Computed values

With r2SCAN, we obtain for antiperovskite PbCa3O (Pm-3m) a volume of 23 A^3/atom. As measured, PbCa3O (Pm-3m) has a volume of 22.77 Å³/atom (diffraction).

With MACE-MPA-0 (machine-learned potential), we obtain for Sn2CuAgNi4 (R-3m) a volume of 14 A^3/atom.

Calculations on Pb2Ge2SSe7 (Cm) with vdW-DF-cx yield a volume of 24 A^3/atom.

With MACE-MPA-0 (machine-learned potential), we obtain for Cs2TeCl6 (Fm-3m) a volume of 36 A^3/atom. Experiment gives it a volume of 31.65 Å³/atom (diffraction).